According to r2SCAN+DMFT at 600 K with a fixed double counting, paramagnetic, hexagonal YCo2Ga3 (P6/mmm) (double counting: fixed, bands: r2scan, kelvin: 600) has a DMFT bandgap Eg in the PM phase of 0.0 eV, a DFT+DMFT mass enhancement factor of 1.34, a Sommerfeld coefficient γ per formula unit from DMFT of 17.7 mJ/(mol K²), a largest long-time local moment (z component, paramagnetic DMFT) of 0.23 μB and a largest equal-time local moment along one axis in DMFT of 1.39 μB.

According to r2SCAN meta-GGA, monoclinic SrRhCd (P21/c) has a B0 of 59 GPa.

At the r2SCAN meta-GGA level, cubic Bi4Au3O12 (Im-3) shows a magnetic moment of 0.0 μB/atom.

At the r2SCAN+rVV10 level, triclinic Pd(AsF6)2 (P-1) shows a mass per unit volume of 4.38 g/cm³, a decomposition energy (negative if stable) of -52 meV atom⁻¹ and a cohesive energy of 3.55 eV atom⁻¹.

At the PBEsol with the coupling to phonons level, cubic Ti6AuIn (Pm-3) shows an electronic specific heat coefficient γ of 37.30 mJ/(mol K²).

At the r2SCAN meta-GGA level, barite-type caesium perchlorate shows a mass per unit volume of 3.32 g/cm³, a decomposition energy (negative if stable) of 16 meV atom⁻¹ and a cohesive energy of 2.98 eV atom⁻¹. Experimentally, it has a density of 3.327 g/cm³ (298 K).

At the PBEsol+DMFT at 600 K with a fixed double counting, paramagnetic level, rhombohedral Mn3C2 (R-3c) shows a DMFT bandgap Eg in the PM phase of 0.0 eV, a DFT+DMFT mass enhancement factor of 3.02, a Sommerfeld coefficient γ per formula unit from DMFT of 62.2 mJ/(mol K²), a largest equal-time local moment along one axis in DMFT of 2.34 μB and a largest long-time local moment (z component, paramagnetic DMFT) of 1.38 μB.

According to r2SCAN+rVV10, stannite-type Cu2HgSiTe4 has a mass per unit volume of 6.53 g/cm³, a decomposition energy (negative if stable) of 0 meV atom⁻¹ and a cohesive energy of 3.11 eV atom⁻¹. Experimentally, Cu2HgSiTe4 (I-42m) has a density of 6.551 g/cm³ (stannite, 300 K, X-ray).

According to r2SCAN meta-GGA, Mo2Si (I4/mcm) has a calculated band gap Eg of 0.0 eV.

According to HSE06 hybrid DFT, cubic ZrSb12O20 (I23) has a calculated band gap Eg of 3.3 eV.

At the HSE06 hybrid DFT level, orthorhombic gallium iron oxide (Pna21) shows a calculated lowest direct bandgap of 3.86 eV. When FeGaO3 (rhombohedral, R3c) is measured, the band gap is 2.26 eV (film, nanostructure, UV-vis absorption).

At the the RPA on the bulk modulus (on r2SCAN's orbitals) level, hexagonal Zr4BN3 (P63/mmc) shows a bulk modulus K calculated within the RPA of 233 GPa.

At the HSE06 hybrid DFT level, rhombohedral InGaAsP (R3m) shows a calculated lowest direct bandgap of 1.12 eV.

At the r2SCAN meta-GGA level, the (010) surface of La2TiN3 (C2/c) shows a surface energy per unit area of 0.9 J/m^2.

According to r2SCAN meta-GGA, Li6Pd2Si (R-3m) has an atomic volume of 14 Å³ per atom.

At the r2SCAN meta-GGA level, cubic Hf6Co8Be15 (Fm-3m) (remark: the magnetic order is undecided) shows a site magnetic moment (max.) of 0.74 μB, a spontaneous magnetization of 0.00 T, an absolute spin polarisation at the Fermi level of 0.00 % and an energetic preference for ferromagnetism over the lowest-lying alternative ordering of -3 meV per magnetic atom.

At the r2SCAN+rVV10 level, Rh2BeGe (Fm-3m) shows a B0 of 236 GPa.

At the r2SCAN meta-GGA level, Ruddlesden–Popper Ba3Sn2O7 shows a shear elastic modulus of 69 GPa and a Young's modulus of 174 GPa.

At the r2SCAN meta-GGA level, Lu2IrGe2 (C2/m) shows a magnetic moment of 0.0 μB/atom.

According to r2SCAN meta-GGA, rhombohedral Th2TiAl3 (R-3m) has a magnetic moment of 0.0 μB/atom.

According to HSE06 hybrid DFT, monoclinic Cu2NiSiO5 (C2/m) has a calculated lowest direct bandgap of 3.60 eV.

According to r2SCAN meta-GGA, orthorhombic Y3Ni3Ga8 (Immm) has a mass per unit volume of 7.01 g/cm³, a decomposition energy (negative if stable) of 31 meV atom⁻¹, a cohesive energy of 4.13 eV atom⁻¹ and a DOS(EF) of 0.39 per eV per atom.

At the G0W0 from r2SCAN, with r2SCAN's spin-orbit correction level, tetragonal germanium ditelluride (I-42d) (light: sun, lifetime: 1, gap: G0W0, bands: semilocal) shows a calculated energy gap of the cell's light-absorbing material of 0.79 eV. Experiment gives GeTe2 (phase not stated) an optical gap of 0.82 eV (film, annealed at 100 °C, partly crystallised, Tauc plot).

According to r2SCAN+U, CuCdF4 (I4/mcm) has a site magnetic moment (max.) of 0.79 μB, a spontaneous magnetization of 0.00 T and an energetic preference for ferromagnetism over the lowest-lying alternative ordering of -1 meV per magnetic atom.

According to r2SCAN meta-GGA, the orthorhombic MoNiSi (013) surface (Pnma) (spin-paired calculation) has a WF of 4.7 eV.

According to r2SCAN meta-GGA, hexagonal LaPtP (P63/mmc) has a formation energy per atom of -1.6 eV atom⁻¹.

According to r2SCAN meta-GGA, tetragonal strontium selenate (I41/a) has a mass per unit volume of 4.59 g/cm³, a decomposition energy (negative if stable) of 9 meV atom⁻¹ and a cohesive energy of 4.46 eV atom⁻¹. As measured, SrSeO4 (orthorhombic) has a density of 4.23 g/cm³.

According to r2SCAN+rVV10, the orthorhombic BaSeF (101) surface (Cmce) has a surface energy per unit area of 0.6 J/m^2.

According to r2SCAN meta-GGA, tetragonal Fe3Ni4Ga (I4/mmm) has a magnetic moment of 1.4 μB/atom.

According to r2SCAN+U, the (10-12) surface of Ni2Mo3O8 (P63mc) has a surface energy per unit area of 1.4 J/m^2.

According to r2SCAN meta-GGA, cubic Y12Co6Te (Im-3) has an atomic volume of 24 Å³ per atom.

According to r2SCAN meta-GGA, the (01-12) surface of Ca3YNi8 (R3m) has a surface energy per unit area of 1.3 J/m^2.